Computed values

When CoPt3 (Pm-3m) is measured, the saturation moment per atom is 0.7 μB. We ran r2SCAN0 on CoPt₃ [Pm3̄m] and found that its net magnetization is 0.9 μ_B/atom.

When pyrite-type NiS2 [Pa-3] is calculated with r2SCAN+rVV10, the C33 is 201 GPa, the C44 is 70.6 GPa and the C66 is 70.6 GPa.

Experiment gives YAsO4 (I41/amd) a = 7.039, c = 6.272 Å (chernovite, single crystal). When zircon-type yttrium orthoarsenate [I4₁/amd] is calculated with DFT (PBE), the lattice parameter a is 7.145 Å and the c-axis lattice parameter is 6.341 Å.

Measurements on TiO2 (P42/mnm) find a C33 of 484 GPa (single crystal, 300 K), a C44 of 125 GPa (rutile, single crystal, 293 K) and a C66 of 192 GPa (rutile, 298 K). When rutile titanium(IV) oxide [P4₂/mnm] is calculated with hybrid DFT (HSE06), the C33 is 541 GPa, the C44 is 133 GPa and the C66 is 243 GPa.

As measured, RuO2 (P42/mnm) has a volume of 10.46 Å³/atom (diffraction). We ran r2SCAN0 on ruthenium oxide (RuO₂) [P4₂/mnm] and found that its volume per atom is 10 Å³/atom.

We ran r2SCAN+D4 on rock salt niobium(IV) carbide (remark: the same as its TO mode, since it is a metal in this method) and found that its longitudinal-optical (LO) phonon frequency at the Brillouin zone center is 516 cm-1.

Experimentally, Cr3C2 (Pnma) has a = 5.553 Å (on the paper's own axes). When orthorhombic trichromium dicarbide is calculated with r2SCAN+D4, the lattice parameter a is 5.523 Å, the length of lattice vector b is 2.789 Å and the c-axis lattice parameter is 11.463 Å.

When YMnO3 (P63cm) is measured, the volume is 12.41 Å³/atom (293 K, diffraction). When hexagonal yttrium manganate [P6₃cm] is calculated with PBE+D3, the volume per atom is 12 Å³/atom.

When CsErZnTe3 (Cmcm) is measured, a = 4.36, b = 16.706, c = 11.534 Å (153 K, diffraction, on the paper's own axes). We ran revPBE on CsErZnTe₃ [Cmcm] and found that its lattice parameter a is 4.475 Å, its length of lattice vector b is 17.818 Å and its c-axis lattice parameter is 11.816 Å.

We ran vdW-DF3-opt2 on spinel MnCr2S4 [Fd-3m] and found that its longitudinal sound speed is 5.77 km s⁻¹, its transverse elastic wave velocity is 2.98 km s⁻¹ and its Debye characteristic temperature is 381 K.

Experimentally, CuF2 (P21/c) has an ordered moment of 0.75 μB (for Cu, at 1.9 K, by neutron diffraction, on a powder). We ran vdW-DF3-opt2 on monoclinic copper difluoride [P2₁/c] and found that its m_spin(Cu) is 0.61 μ_B.

Experiment gives Pb3O4 (P42/mbc) a volume of 18.20 Å³/atom (293 K, diffraction). We ran MS2 on lead tetroxide (Pb₃O₄) [P4₂/mbc] and found that its volume per atom is 19 Å³/atom.

Measurements on Y3Fe5O12 (Ia-3d) find a band gap of 3.0 eV. When Y3Fe5O12 [Ia-3d] (on the r2SCAN+U structure) is calculated with PBE0, the calculated band gap is 4.0 eV.

We ran r2SCAN+D4 on hexagonal Laves phase ScOs₂ and found that its net magnetization is 0.0 μ_B/atom.

When W₅B₂₁ [P6₃/m] is calculated with vdW-DF3-opt2, the lattice parameter a is 8.973 Å and the c-axis lattice parameter is 6.353 Å.

In the lab, BeS (F-43m) shows a band gap of 5.5 eV. When zinc blende beryllium monosulfide is calculated with r2SCANh, the calculated band gap is 4.2 eV.

When LiCa3OsO6 (R-3c) is measured, the ordered moment is 2.2 μB (for Os, neutron powder diffraction). When LiCa3OsO6 [R-3c] is calculated with hybrid DFT (HSE06), the m_spin(Os) is 1.39 μ_B.

When NdN [Fm-3m] (on the r2SCAN structure) is calculated with LC-ωPBE (remark: 4f levels left out), the calculated E_g (direct) is 5.26 eV.

When lanthanum calcium oxoborate (Ca₄LaO(BO₃)₃) [Cm] is calculated with optB86b-vdW, the rigidity modulus μ of the isotropic aggregate is 39.2 GPa, the E (polycrystalline average) is 104 GPa, the ν_iso is 0.327, the C11 is 154 GPa, the C12 is 66.6 GPa and the C13 is 83.3 GPa.

Measurements on LaGaO3 (Pnma) find a volume of 11.74 Å³/atom (diffraction). When orthorhombic lanthanum gallium oxide is calculated with MS2, the volume per atom is 12 Å³/atom.

In the lab, Cs2SO4 (Pnma) shows a = 8.218, b = 6.244, c = 10.916 Å (diffraction, on the paper's own axes). When caesium sulphate (Cs₂SO₄) [Pnma] is calculated with optB86b-vdW, the lattice parameter a is 8.223 Å, the length of lattice vector b is 6.218 Å and the c-axis lattice parameter is 10.887 Å.

When Mg3Sb2 (P-3m1) is measured, the volume is 26.18 Å³/atom (diffraction). We ran B3LYP on trimagnesium diantimonide (Mg₃Sb₂) [P3̄m1] and found that its volume per atom is 27 Å³/atom.

When Ru2MnGe [Fm-3m] is calculated with OFR2, the volume per atom is 13 Å³/atom.

When GaF3 (R-3c) is measured, the band gap is 9.8 eV. When α-gallium(III) fluoride (with r2SCAN cell and atomic positions) is calculated with hybrid DFT (HSE06), the calculated E_g (direct) is 7.77 eV.

When SrFe2As2 (I4/mmm) is measured, a = 3.928, c = 12.392 Å (tetragonal ThCr2Si2-type (122), powder X-ray diffraction). When strontium iron arsenide (SrFe₂As₂) [I4/mmm] is calculated with AM05, the lattice parameter a is 3.921 Å and the c-axis lattice parameter is 11.287 Å.

Experimentally, LiInS2 (Pna21) has a band gap of 3.57 eV (orthorhombic, direct). We ran GLLB-SC on lithium indium disulfide (LiInS₂) [Pna2₁] (with r2SCAN cell and atomic positions) and found that its calculated band gap is 4.1 eV.

We ran DFT (r2SCAN) on cubic Laves phase NbCr₂ and found that its cohesive energy per atom is 4.30 eV/atom.

When Fe₂MnGa [Fm3̄m] is calculated with vdW-DF2, the calculated band gap is 0.0 eV.

As measured, GdRu2 (P63/mmc) has a saturation moment per atom of 2.12 μB (C14). When GdRu2 [P63/mmc] is calculated with PBE+D3, the net magnetization is 2.3 μ_B/atom.

Experiment gives HfAl3 (I4/mmm) a formation enthalpy of -148 kJ/mol (powder, 300 K, high-temperature direct drop calorimetry). When D023 hafnium trialuminide is calculated with r2SCANh, the enthalpy of formation is -0.5 eV/atom.

We ran r2SCANh on RbPSe6 [Pca21] (on the r2SCAN+rVV10 structure) and found that its calculated band gap is 2.7 eV.

Measurements on SrCd2Sb2 (P-3m1) find a volume of 30.04 Å³/atom (diffraction). When SrCd2Sb2 [P-3m1] is calculated with HSEsol, the volume per atom is 30 Å³/atom.